When WTiSi2C4 (space group No. 156) (P3m1 site ordering, fraction of unlike pairs = 40%) is calculated with PET-OMAD-S (machine-learned potential), the configurational energy relative to the ordered P3m1 structure containing 20% unlike pairs is 51.46 meV atom⁻¹. We ran HSE06+BSE on Sc2CdGeO5 (space group P3m1) (on the lattice of Sc2ZnGeO5) and found that its optical reflectivity at a wavelength of 589 nm is 20.59 % and its refractive index at 589 nm is 2.661. When Au5Cd4 (space group I4/mmm) is calculated with PET-MAD-S 1.6 (machine-learned potential), the E_f is -0.14 eV per atom. When Sn3PtS7Te (space group R3m) is calculated with DFT-r2SCAN (remark: doubtful), the electron effective mass is 0.58 m0. When PoBiBr (space group No. 156) (+3% axial strain along [11-20] at fixed cross-section) is calculated with rev-vdW-DF2, the 50th-percentile optical transition energy is 2.788 eV. When Pb5SnS6 (space group No. 10) (under an applied pressure of 3 GPa) is calculated with DFT-r2SCAN, the maximum first-shell bond length around sulfur is 2.960 Å and the ΔV/V is -4.604 %. We ran SevenNet-l3i5 (machine-learned potential) on ZnRhCl6 (space group No. 148) and found that its G_VRH is 14.21 GPa, its VRH Young's modulus is 37.07 GPa, its C11 is 49.12 GPa, its C12 is 20.20 GPa, its C13 is 21.01 GPa and its C33 is 63.08 GPa. We ran optB88-vdW on ZnPbTi4N2 (space group No. 187) and found that its E_f is -1.07 eV per atom. We ran HSE06+D3 on C5H7I2N5 (space group No. 62) and found that its calculated Eg is 2.85 eV. We ran DFT-r2SCAN on LaRuSnSi (space group No. 11) and found that its mean distance d_avg of the 3 nearest atoms from the Sn site is 2.793 Å. When Sc2FeVO6 (space group R3) (-0.8% biaxial strain in the (0001) plane) is calculated with DFT-r2SCAN (remark: doubtful: the run may have ended in a false, metastable or unconverged electronic or spin state), the c-axis length is 13.99 Å, the density is 4.532 g/cm^3, the mean nearest-neighbor separation is 1.978 Å, the shortest O–neighbor distance in the first coordination shell is 1.953 Å, the maximum first-shell bond length around oxygen is 2.180 Å and the out-of-plane strain normal to (0001) is 0.277 %. When InS (space group No. 139) is calculated with DFT-HSE06, the cell volume per atom is 22.2 Å³/atom. Measurements on InS (Pnnm) find a volume of 23.29 Å³/atom (diffraction).